Q: What does DFT-r2SCAN give for Fe17Gd2C3 in R-3m, No. 166?
A: The largest local moment is 7.07 μB, the μ_0M_s is 1.17 T, the absolute spin polarisation at the Fermi level is 28 % and the ferromagnetic stabilization energy relative to the lowest competing magnetic order is -30 meV per magnetic atom.

Task: estimate the DFT-HSE06 result for Al3BN4 in Cm, No. 8.
Answer: E_f -1.2 eV per atom

As measured, Fe2O3 (R-3c) has a bulk modulus of 206.6 GPa (hematite, 298 K, adiabatic).
Task: estimate the DFT-r2SCAN result for hematite (Fe2O3).
Answer: B0 211 GPa

Q: What does DD-RSH-CAM with spin-orbit coupling give for ordered BeTe0.75Se0.25 in P-4m2, No. 115?
A: The computed band gap is 2.6 eV.

Experimentally, CdPo (F-43m) has a volume of 37.01 Å³/atom (diffraction).
Q: What does DFT-HSE06 give for CdPo in F-43m, No. 216?
A: The volume per atom is 39 A^3/atom.

Q: What does DFT-r2SCAN give for Pm15SbSe8O48 in P1, No. 1?
A: The high-frequency dielectric constant ε∞ (r2SCAN) is 3.96.

Q: What does r2SCAN+rVV10 give for La3Sb2S in Fddd, No. 70?
A: The G is 36 GPa and the modulus of elasticity is 92 GPa.

Q: What does DFT-r2SCAN give for the (20-3) surface of BaGaN in C2/m?
A: The WF is 2.5 eV.

Task: estimate the DFT-r2SCAN result for an isolated Ag solute atom in Ru3Mo in P6_3/mmc, No. 194.
Answer: enthalpy of dissolution per Ag atom 1.24 eV, solution enthalpy ΔH_sol of Ag at the solid solubility limit 1.24 eV and change in supercell volume due to one Ag atom 2.7 Å^3

Task: estimate the DD-r2SCANH with spin-orbit coupling result for CdMg2TeSe2 in Cmc2_1, No. 36.
Answer: computed band gap 3.4 eV

Q: What does r2SCAN+rVV10 give for the (221) surface of ReO2F3 in Cmce, No. 64?
A: The surface energy γ is 0.1 J/m2.

Q: What does DFT (LDA) give for Ir3YB2 in P6/mmm, No. 191?
A: The E_f is -0.7 eV per atom.

Q: What does vdW-DF3-opt2 give for Sn2Te3 in Pnma, No. 62?
A: The volume per atom is 32 A^3/atom.

Task: estimate the DD-r2SCANH with spin-orbit coupling result for BiAs2S4 in P1, No. 1.
Answer: computed band gap 1.5 eV

Q: What does DFT-r2SCAN give for HfTh31 in Pm-3m, No. 221?
A: The E_f is 0.0 eV per atom.

Task: estimate the DFT-r2SCAN result for AlMn4V3 in Im-3m, No. 229.
Answer: G 84 GPa and modulus of elasticity 199 GPa